Computed values

AM05 gives W3Mo5N8 [Pmm2] (Pmm2 ordering, 56% unlike pairs) a computed band gap of 0.00 eV.
DFT-LDA predicts that H2Cd2SiO5 [Imm2] (lattice parameters set to H2Zn2SiO5 values) has a computed band gap of 1.91 eV.
PET-MAD-S 1.6 (machine-learned potential) gives AgSbF4 [Cmmm] an energy of formation of -1.90 eV per atom.
GGA-PBEsol gives Ni3PdGe4 [Pm] (+4.5% shear, axes [001] and [010]) a density of states within about 0.2 eV of the Fermi level of 0.327 states/eV per atom, an energy relative to the unstrained cell of 6.332 meV/atom and a shear stress of 3.184 GPa.
GGA-PBEsol gives zinc-blende copper monochloride [F-43m] (input structure in space group R3m) an elastic Debye temperature of 188.2 K. Experimentally, it has a Debye temperature of 240 K (sphalerite, 300 K).
MACE-MPA-0 (machine-learned potential) predicts that Sr2HfZrO6 [I4/m] has a volume of 14.2 Å³ per atom.
PBE+D3(BJ) gives a nanosheet of Sb2SSeI2 (in-plane strain: -1.5%, biaxial) an energy relative to the unstrained cell of 1.365 meV/atom and a mean in-plane stress, positive in tension of -0.474 N/m.
GGA-PBEsol gives Ni3Au3Sn2 [Pm] (+1% biaxial strain in the (001) plane) (remark: doubtful: the average over energy may be far from the value at the Fermi level itself, and can even change the other way) a density of states within about 0.2 eV of the Fermi level of 0.520 states/eV per atom.
PW91 predicts that Li2BiSbO6 [R3] (biaxial ε_∥ = +1.6%, (0001) plane) has a mean electron mass of 0.45 electron masses.
GGA-PBE predicts that EuNaInHg [P4/nmm] has an energy of formation of -0.35 eV per atom.
HSE06@PBE gives SnGe3Se2S2 [Pm] (+1.5% biaxial strain in the (001) plane) a computed band gap of 1.52 eV.
GGA-PBE predicts that W3MoS8 [Pmm2] has a computed band gap of 0.83 eV. Experimentally, Mo0.25W0.75S2 (alloy, P63/mmc) has an optical gap of 1.9 eV (1 layer, reflectance contrast at room temperature).